DFT results

[revTPSS] tin monotelluride (space group I41md): volume = 32.0 Å³/atom [measured: SnTe (Fm-3m): volume 31.11 Å³/atom (diffraction)]
[SevenNet-0 (machine-learned potential)] Co3Ag4Cu (space group P2/m): volume = 14.8 Å³/atom
[r2SCAN] Zr2AlO (space group P63/mmc): volume = 16.0 Å³/atom
[PET-OMat-S (machine-learned potential)] Ta4Nb2C3 (space group P3m1): volume = 14.1 Å³/atom
[PBEsol] Fe3Co2Al3 (space group R3m), under an applied pressure of 6 GPa: volume = 10.8 Å³/atom
[PET-OMat-S (machine-learned potential)] Fe5Co2Ni (space group I4/mmm), -1% biaxial strain in the (001) plane: volume = 11.4 Å³/atom
[SevenNet-l3i5 (machine-learned potential)] AgPtCuAl5 (space group P4mm): volume = 15.3 Å³/atom
[r2SCAN] V3MnIr4 (space group Cmmm) (remark: doubtful): volume = 13.8 Å³/atom